DFT-PBEsol gives CuSn3 (C2/m, #12) a mean atomic volume of 22.7 Å3/atom.
DFT-PBEsol predicts that PdNi3Ge2Si2 (Pm) has a mean atomic volume of 13.2 Å3/atom.
DFT-PBE predicts that B1 HfC has a mean atomic volume of 12.6 Å3/atom.
DFT (r2SCAN) gives B33 ZrAl a mean atomic volume of 19.6 Å3/atom.
DFT-PBEsol gives hexagonal CdTe (-3% biaxial strain parallel to (0001)) a mean atomic volume of 32.7 Å3/atom. Experiment gives unstrained CdTe (F-43m) a volume of 34.01 Å³/atom (diffraction).
DFT-PBE gives HfZrAs3Se (P4mm, #99) (+3% biaxial strain parallel to (110)) a mean atomic volume of 20.4 Å3/atom.
DFT (LDA) predicts that 3R-GaSe has a mean atomic volume of 23.4 Å3/atom. As measured, GaSe (P63/mmc) has a volume of 24.24 Å³/atom (diffraction).
PBE+D3(BJ) gives InSbTe3 (R3m, #160) (-1% uniaxial strain parallel to [11-20]) a mean atomic volume of 30.7 Å3/atom.
PET-OMAD-S (machine-learned potential) predicts that Cs2PbGeI6 (P4/mmm, #123) (under 1.5 GPa) has a mean atomic volume of 41.4 Å3/atom.
DFT-PBEsol gives Sc3InN4 (Cmmm) (-2.4% biaxial strain in the (001) plane) a mean atomic volume of 11.1 Å3/atom.
rSCAN gives ZnO a mean atomic volume of 11.8 Å3/atom. In experiments on ZnO (P63mc), the volume is 11.90 Å³/atom (293 K, diffraction).
PBE+D3(BJ) gives WReS2Se2 (P-6m2, #187) (+1.6% biaxial strain parallel to (11-20)) a mean atomic volume of 18.6 Å3/atom.
PBE+D3(BJ) gives ZrTe2 (P-3m1, #164) (under 3 GPa) a mean atomic volume of 26.3 Å3/atom.
DFT (r2SCAN) gives gamma-MoC (P-6m2) a mean atomic volume of 10.3 Å3/atom.
PET-OMAD-S (machine-learned potential) gives InGaPSb (P3m1) a mean atomic volume of 26.9 Å3/atom.
DFT-PBEsol predicts that InBPAs (R3m, #160) has a mean atomic volume of 19.2 Å3/atom.
DFT-PBE predicts that Pb2ZrTiO6 (Pmm2, #25) (-2.4% biaxial strain parallel to (010)) has a mean atomic volume of 13.9 Å3/atom.
DFT-PBEsol gives Mg2OsH6 (Fm-3m) (-1% biaxial strain in the (111) plane) a mean atomic volume of 7.9 Å3/atom.
PBE+D3 predicts that In7P5As2 (Imm2, #44) (Imm2 atomic arrangement with 29% mixed pairs) has a mean atomic volume of 27.2 Å3/atom.
MACE-MPA-0 (machine-learned potential) gives Ba2BiTaO6 (P4/mmm, #123) a mean atomic volume of 16.4 Å3/atom.
DFT-PBEsol gives Hf3Ti3C4 (P3m1, #156) (under 12 GPa) a mean atomic volume of 12.6 Å3/atom.
DFT-PBEsol predicts that CuBiPCl (Pmn21, #31) has a mean atomic volume of 22.1 Å3/atom.
DFT-PBE gives MgZnO2 (P-4m2, #115) (+2.4% biaxial strain parallel to (100)) a mean atomic volume of 12.6 Å3/atom.
PET-OMat-S (machine-learned potential) gives WHfC2 (P-6m2, #187) a mean atomic volume of 13.3 Å3/atom.